DFT results

[r2SCAN] Si5Ge3Sn2 (R3m), at 0.5 GPa: computed bandgap = 0.0 eV
[PBE] ordered Ta0.25Nb0.75Bi (#25), under uniaxial strain of +1% in the [001] direction: computed bandgap = 0.0 eV
[GW (G0W0@PBE)] AlBN2 (#156), +1.5% [1-100]/[11-20] shear strain: computed bandgap = 5.6 eV
[HSE06@PBE] BiO6SbTl6 (#8): computed bandgap = 2.1 eV
[PBE] Pt3NiAl4 (R3), -1.5% uniaxial strain along [11-20]: computed bandgap = 0.0 eV
[HSE06] BiCl12Cs4Sb (#164): computed bandgap = 1.2 eV
[HSE06@PBE] Ba2WO5 (Pnma): computed bandgap = 4.5 eV [experimental value: band gap = 3.9 eV (powder, UV-vis diffuse reflectance)]
[LDA+SOC] N2WZr (#187), pressure: 4 GPa: computed bandgap = 0.0 eV
[PBE0@PBE] AlSe (aluminium monoselenide), nanosheet, lattice parameters set to GaSe values: computed bandgap = 3.3 eV
[HSE06] CuLiO (#63): computed bandgap = 2.2 eV
[WC] CrSi4W (#65), -1.6% biaxial strain parallel to (001): computed bandgap = 0.0 eV
[LDA] Cd4S3Se (Cm): computed bandgap = 0.6 eV
[PBEsol+D3(BJ)] SbSeI (antimony selenide iodide) (#62), under uniaxial strain of -0.5% in the [100] direction: computed bandgap = 1.3 eV [experimental value: unstrained SbSeI (Pnma): optical gap = 1.63 eV (optical absorption)]
[PBEsol] LuO3Y (#161): computed bandgap = 4.2 eV
[PBEsol] CdHgPBr (Pmm2), +0.5% uniaxial strain along [010]: computed bandgap = 0.9 eV
[r2SCAN] GeLi2MoO6 (#148): computed bandgap = 2.7 eV